When AlBN2 (space group P3m1) (under -1.6% of biaxial strain in the (0001) plane) is calculated with HSE06@PBE, the computed widest DOS gap near the Fermi level EF is 5.313 eV and the computed highest occupied to lowest unoccupied eigenvalue gap is 5.313 eV.
When monoclinic PbSi₃O₈ (space group #5) is calculated with HSE06 (remark: doubtful), the computed widest DOS gap near the Fermi level EF is 3.686 eV.
Experiment gives undoped Si3N4 (P31c) an optical gap of 5.6 eV (powder, diffuse reflectance edge). We ran PBEsol on O_N (site 3 of 4) in alpha-trisilicon tetranitride (space group #159) (1 out of 16) and found that its computed widest DOS gap near the Fermi level EF is 2.620 eV and its computed highest occupied to lowest unoccupied eigenvalue gap is 0.000 eV.
Experiment gives TlCl (CsCl structure, Pm-3m) a band gap of 3.25 eV (4.2 K, indirect, X6+ to R6-). We ran HSE06@PBE on orthorhombic thallium monochloride (space group #63) and found that its computed widest DOS gap near the Fermi level EF is 3.120 eV and its computed highest occupied to lowest unoccupied eigenvalue gap is 3.120 eV.
When undoped WMoS4 (alloy, P63/mmc) is measured, the band gap is 1.4 eV (photoluminescence at ambient conditions). When Mo_W× in trigonal WMoS₄ (tungsten molybdenum sulfide) (space group #164) (48 atoms/cell) is calculated with GFN1-xTB (tight binding), the computed widest DOS gap near the Fermi level EF is 0.775 eV and the computed highest occupied to lowest unoccupied eigenvalue gap is 0.775 eV.
We ran PBE0 on V_O× (site 4 of 8) in monoclinic Zn₂GaAl₃O₈ (zinc gallium aluminum oxide) (space group #8) (28 atoms/cell) and found that its computed widest DOS gap near the Fermi level EF is 4.270 eV and its computed highest occupied to lowest unoccupied eigenvalue gap is 4.270 eV.
We ran HSEsol on tetragonal LiBeAs (lithium beryllium arsenide) (space group #129) and found that its computed widest DOS gap near the Fermi level EF is 1.642 eV and its computed highest occupied to lowest unoccupied eigenvalue gap is 1.642 eV.
In experiments on undoped Al4C3 (R-3m), the band gap is 3.0 eV (approximate value). When C_Al× (4-fold site) in rhombohedral tetraaluminium tricarbide (28-atom simulation cell, -1.5% equibiaxial strain parallel to (0001)) is calculated with HSE06 (remark: doubtful), the computed widest DOS gap near the Fermi level EF is 0.664 eV and the total spin moment ms of the cell is 0.997 Bohr magnetons.
When Ga_Ge in monoclinic GeSi₂O₆ (space group #5) (1 out of 4) is calculated with PBEsol+D3(BJ), the computed widest DOS gap near the Fermi level EF is 4.502 eV and the computed highest occupied to lowest unoccupied eigenvalue gap is 0.000 eV.
We ran LDA+U on Ba_Rb in orthorhombic Rb₂MnS₂ (rubidium manganese sulfide) (space group #72) (12.5% Ba doping) (remark: doubtful: the moment doesn't fit the electron count, so bands are partly filled on this k-mesh) and found that its computed widest DOS gap near the Fermi level EF is 1.661 eV and its computed highest occupied to lowest unoccupied eigenvalue gap is 0.000 eV.
When W_In (site 3 of 3) in rhombohedral In₃GaO₆ (indium gallium oxide) (space group #146) (1 out of 12) is calculated with PBEsol (remark: doubtful: the moment doesn't fit the electron count, so bands are partly filled on this k-mesh), the computed widest DOS gap near the Fermi level EF is 1.413 eV and the computed highest occupied to lowest unoccupied eigenvalue gap is 0.000 eV.
When Se_S× (next to 1 Hg and 3 Zn) in monoclinic Hg₂Zn₃S₄Se (space group #8) (30 atoms/cell) is calculated with PBEsol, the computed widest DOS gap near the Fermi level EF is 0.304 eV and the computed highest occupied to lowest unoccupied eigenvalue gap is 0.304 eV.